DFT results

1. SbNbO4 in Pna21, -1% biaxial strain in the (001) plane: MACE-MPA-0 (machine-learned potential) volume 14.3 Å3/atom [expt.: unstrained SbNbO4 (Pna21): volume 13.47 Å³/atom (diffraction)]
2. Al4Te2SeS in P3m1, +1.5% biaxial strain in the (0001) plane: PBE+D3 volume 28.0 Å3/atom
3. vacancy-ordered double perovskite rubidium hexaiodoplatinate(IV), +1.5% biaxial strain parallel to (001): r²SCAN volume 41.4 Å3/atom [expt.: unstrained Rb2PtI6 (Fm-3m): volume 39.20 Å³/atom (diffraction)]
4. YHF in F-43m, under 12 GPa: PBE volume 12.0 Å3/atom
5. HSbTe3 in R-3: PBEsol volume 25.0 Å3/atom
6. titanium orthosilicate in R-3m: PBE volume 20.6 Å3/atom
7. Sr5Bi3 in P6_3/mcm: PBEsol volume 37.3 Å3/atom
8. ScB7N8 in Imm2: PBE+D3(BJ) volume 9.6 Å3/atom